| Crystal | Symmetry | Case | Method | Remark | Result | experimental value |
|---|---|---|---|---|---|---|
| hafnon (HfSiO4) | - | temperature: 300 | r2SCAN | - | lattice thermal conductivity along c at 300 K by the Boltzmann equation in r2SCAN 22.19 W/(m K) | thermal conductivity 13.3 W/(m K) (polycrystal, 97.6% dense, 303 K, laser flash and hot disk) |
| La2AlI3 | P-3m1 | - | r2SCAN | the magnetic order is undecided | net moment 0.20 μB per atom | - |
| MnN | P63mc | - | r2SCAN | - | shear modulus 44 GPa; Young's modulus 120 GPa | - |
| Fe4Al3Ge | P4/mmm | - | r2SCAN+DMFT at 600 K with a fixed double counting | with mostly assumed scattering | paramagnet's electronic thermal conductivity at 600 K by DMFT 40.5 W/(m K) | - |
| LaYO3 | R-3 | - | HSE06 | - | computed band gap 5.52 eV | - |
| Ba3GeO4 | Pmn21 | - | r2SCAN+rVV10 | - | net moment 0.00 μB per atom | - |
| Mn2O3 | R-3 | u: 4.0, double counting: following, bands: pbesol, kelvin: 600, wavelength: 633 | PBEsol+DMFT at 600 K with U = 4 eV and no U on the anions | - | paramagnet's gap in DMFT's optics 1.5 eV; reflectance at 633 nm by DMFT 28 %; absorption coefficient at 633 nm by DMFT 15.1 per μm; photon energy at which an insulator's absorption reaches 5 per μm by DMFT 1.6 eV; solar absorptance of an insulator's 200 nm film by DMFT 56 % | Mn2O3 (ζ, perovskite, P-1): band gap 0.45 eV (direct) |
| CsZr2Ti3NbO13 | P-1 | - | r2SCANh | - | net moment 0.00 μB per atom | - |
| Mg3HgCd2Sb12 | C2 | - | r2SCAN+rVV10 | - | net moment 0.00 μB per atom | - |
| KW2SbO8 | P1 | - | r2SCAN+rVV10 | - | volume 14.6 Å³ per atom | - |
| Cs2MgTiTe4 | C2/c | (11-2) facet | r2SCAN+rVV10 | - | surface energy 0.24 J/m² | - |
| Cu5AgBe4 | P4/m | - | r2SCAN | - | density 7.21 g/cm³; energy above competing phases 84 meV/atom; cohesive energy 3.76 eV/atom; states at Fermi level 0.27 per eV per atom | - |